First-principles data

Compound, Symmetry, Case, Theory, Remark, Result, measured
Zr3Si3N8, R-3m, -, DFT-PBEsol, -, E_f -1.14 eV atom⁻¹, -
hcp Pt, P6_3/mmc, "Au_Pt defect, 1 in 36", DFT (r2SCAN), doubtful, density of states N(E) averaged over approximately E_F ± 0.4 eV 1.460 states/eV per atom, -
3R-MoS2, R3m, "2D form, 3 layers", DFT (LDA), -, electron effective mass m* 0.44 m_e, -
ordered InSe0.5S0.5, Cm, -, PBE+D3(BJ), -, a-axis length 16.59 Å; b 3.958 Å; c-axis length 6.855 Å; crystallographic density D_x 5.080 g/cm^3; mean nearest-neighbor separation 2.569 Å; cell angle beta (conventional cell) 98.36 deg, -
(0 0 1) BC8 C surface, -, "8.9 Å film, hydrogen-capped", DFT-PBEsol, -, valence band maximum below the vacuum level 3.40 eV, -
(0 1 0) As2STe2 surface, Cm, 3.9 Å film, DFT (r2SCAN), -, valence band maximum below the vacuum level 5.54 eV, -
(10-10) PbAgY surface, P-62m, 13.1 Å film, DFT (LDA), doubtful: it includes the strain energy of another functional's geometry, γ_surf 1.38 J m⁻², -
Pb3SeTe2, P-3m1, "(10-10) surface, 15.8 Å film", DFT-PBE, -, mean nearest-neighbor separation 3.051 Å; height difference between the highest and lowest nuclei in the film 14.69 Å; shortest interatomic contact 2.889 Å, -
LiH, Fm-3m, "(110) surface, 14.1 Å film", PBE+D3, doubtful: it includes the strain energy of another functional's geometry, γ_surf 1.01 J m⁻², -
Pt2SSe2Te, Pm, -, PBE+D3(BJ), -, a-axis length 4.873 Å; b 3.789 Å; c-axis length 6.576 Å, -
zincblende SiC, -, "P_Si defect, 1 in 27", r2SCAN+D3(BJ)-ATM, -, energy of substitution 1.55 eV, -
Bi2Te2Se, R-3m, "2D form, 1 layer", hybrid DFT (HSE06), -, valence band maximum below the vacuum level 5.75 eV, -
ordered Hf0.6Zr0.4N, R-3m, -, DFT (r2SCAN), -, density of states N(E) averaged over approximately E_F ± 0.4 eV 0.302 states/eV per atom, -
SnTiS3Se, P3m1, -, DFT (r2SCAN), -, calculated widest band gap in the vicinity of the Fermi level 0.242 eV; calculated gap between the highest occupied and lowest unoccupied levels 0.242 eV, -
Mg2H2O3, P-3m1, -, SevenNet-0+D3(BJ) (machine-learned potential), -, atomic volume 8.6 A^3/atom, -
Ta2CSe, Imm2, "(010) surface, 6.4 Å film", DFT-PBEsol, -, γ_surf 1.71 J m⁻², -
Al2GaInO6, Cm, -, DFT-PBEsol, -, average distance between Ga and its 4 nearest neighbours 1.901 Å; average distance between In and its 4 nearest neighbours 2.025 Å, -
tetrataenite (FeNi), -, "(1 1 0) facet, 5.2 Å film", DFT-PBEsol, -, γ_surf 2.78 J m⁻², -
Ge3As4, P-43m, "Ge_As× defect, 28-atom cell, Ge-rich", DFT-PBE, -, formation energy E_f 0.68 eV, -
(1 1 0) KRbBrI surface, P4/mmm, 7.1 Å film, DFT-PBE, -, calculated minimum direct band gap 4.058 eV, -
GaIn3As2Sb2, Pm, "Cu_i× defect, 32-atom cell", DFT-PBEsol, -, largest host-atom relaxation distance 0.475 Å, -
PtMoS3Se, Pm, "2D form, 2 layers", optB88-vdW, -, total magnetic moment per atom 0.00 μ_B/atom, -
NbTa2Te6, C2/m, -, PET-MAD-S 1.6 (machine-learned potential), without LO-TO splitting, ω_max(Γ) 239 cm⁻¹, -
ordered Al1.5Ga0.5O3, R-3, -, HSE06@PBE, -, calculated widest band gap in the vicinity of the Fermi level 6.284 eV; calculated gap between the highest occupied and lowest unoccupied levels 6.284 eV, "Al1.5Ga0.5O3 (alloy, R-3c): band gap 7.88 eV (film, XPS energy-loss onset)"
CuAuSn, I4/mmm, "(001) surface, 19.4 Å film", DFT-PBE, -, mean nearest-neighbor separation 2.743 Å; height difference between the highest and lowest nuclei in the film 17.13 Å; shortest interatomic contact 2.683 Å, -
Ti2TaAl3, Pmmm, -, DFT-PBEsol, -, E_f -0.36 eV atom⁻¹, -
LaYSi2O7, C2, -, DFT-PBEsol, -, atomic volume 13.6 A^3/atom, -
(0 1 0) ordered Hf0.5Zr0.5Si surface, Pmc2_1, 5.2 Å film, DFT (LDA), -, calculated band-gap energy 0.00 eV, -
δ-GaSe, P6_3mc, "2D form, 3 layers", PBE0@PBE, -, calculated band-gap energy 2.58 eV, "GaSe (P63mc): band gap 2.3 eV (film, 3 layers, 77 K, scanning tunnelling spectroscopy)"
(0 0 1) MoWC surface, P2_12_12, 12.0 Å film, DFT-PBEsol, -, γ_surf 3.62 J m⁻², -
(0 1 0) NiPdSi2 surface, Pmn2_1, 16.1 Å film, DFT-PBE, -, γ_surf 1.73 J m⁻², -
Zr2CN, P4/mmm, -, rVV10, -, density of states N(E) averaged over approximately E_F ± 0.4 eV 0.255 states/eV per atom, -